Calculated properties

orthorhombic La₃ZnO₆ in Cmc2₁ by r2SCAN+SOC → density of states within about 0.4 eV of the Fermi energy 0.891 states/eV per atom
tetragonal WIr in P4/mmm by PBEsol → average volume per atom 14.7 Å3/atom; vs expt.: WIr (Pmma): volume = 14.78 Å³/atom (diffraction)
orthorhombic Pd₃In₂As in Cmc2₁, (0 1 0) facet, 10.2 Å slab by r²SCAN → density of states within about 0.2 eV of the Fermi energy 0.522 states/eV per atom
monoclinic YCoF₅ in C2/c, neutral cobalt-on-yttrium antisite (Co_Y), 28-atom supercell, elemental reference states by r2SCAN+rVV10 → formation energy 9.27 eV
monoclinic Cd₅ZnS₅Se in Cm, arsenic atom occupying a sulfur lattice site (As_S) (site 1 of 5), doped with 10% arsenic by r²SCAN (remark: doubtful) → total spin magnetic moment of the cell 0.265 μB, maximum spin magnetic moment on a single atom 0.081 μB
monoclinic Sn₆Ge₃Si₅ in Cm, aluminum atom occupying a tin lattice site (Al_Sn) (site 3 of 6), 1/18 substitution by HSE06 → calculated HOMO-LUMO gap 0.000 eV
Fr2Tl3I5 in C2/m, (010) surface, 10.1 Å film by PBEsol → γ_surf 0.13 J/m^2
tetragonal Sr₂YCu₃O₆ in P4/mmm, (1 0 1) facet, 7.1 Å slab by r²SCAN → γ_surf 0.97 J/m^2
tetragonal Sr₂AuZn₄Al₃ in P4̄m2, neutral missing aluminum atom (v_Al) (4-fold site), calculated in a cell of 40 atoms by r²SCAN → density of states within about 0.4 eV of the Fermi energy 0.424 states/eV per atom
Mn5FePt2Ni8 in P-1 by MACE-MPA-0 (machine-learned potential) → enthalpy of formation -0.12 eV/atom
hexagonal TiNb₂N₃ in P6̄m2 by PBEsol (remark: without LO-TO splitting) → ω_max(Γ) 633 1/cm
tetragonal Cu₅ZnO₈ in I4̄m2 by PBEsol → density of states within about 0.4 eV of the Fermi energy 0.689 states/eV per atom, spin polarisation in the vicinity of the Fermi level 27.86 %, maximum spin magnetic moment on a single atom 0.677 μB
monoclinic SrCa₅O₆ in C2/m by r2SCAN+D3(BJ)-ATM (remark: doubtful) → electron effective mass m* 0.56 m_e
trigonal Nb₃WAl₂C₂ in P3m1 by PBEsol → density of states within about 0.4 eV of the Fermi energy 0.374 states/eV per atom
hexagonal BaIr in P6₃/mmc, neutral missing iridium atom (v_Ir) (site 2 of 2), Ir-rich case, periodic cell with 32 atoms by BLYP (remark: doubtful: it includes the strain energy of another functional's geometry) → formation energy 1.83 eV
V₂Mo, film, in (110) orientation,, about 11 Å thick, with niobium in place of the outermost vanadium by PBEsol → density of states within about 0.2 eV of the Fermi energy 0.839 states/eV per atom
monoclinic MoCo₄ in C2/m by CHGNet 0.3.0 (machine-learned potential) → B0 219 GPa
monoclinic SrCoGe₂O₆ in C2/c by rigid-ion Morse (force field) → average volume per atom 13.1 Å3/atom
tantalum diselenide, neutral selenium-on-tantalum antisite (Se_Ta) in a sheet, Se-rich case, periodic cell with 36 atoms by SCAN+rVV10 (remark: doubtful: it includes the strain energy of another functional's geometry) → formation energy 0.49 eV
CdHg2S3 in Cc, Se substituting for S (site 3 of 3), 1 in 18 by SCAN+rVV10 (remark: doubtful: it includes the strain energy of another functional's geometry) → substitutional energy 0.13 eV
triclinic HgCoC₄N₄Se₄ in P1, phosphorus atom occupying a nitrogen lattice site (P_N), 1/8 substitution by HSE06 → calculated widest band gap in the vicinity of the Fermi level 2.325 eV, calculated HOMO-LUMO gap 2.325 eV, total spin magnetic moment of the cell 6 μB, maximum spin magnetic moment on a single atom 2.566 μB
Ag2PdSnF8 in P-1, (110) surface, 7.5 Å film by r²SCAN → γ_surf 0.13 J/m^2
WPt2Ni2 in C2/m, neutral H interstitial, 30-atom cell by AM05 → density of states within about 0.4 eV of the Fermi energy 0.808 states/eV per atom
U2CrN3 in Immm by LDA → magnetic moment 0.00 μB/atom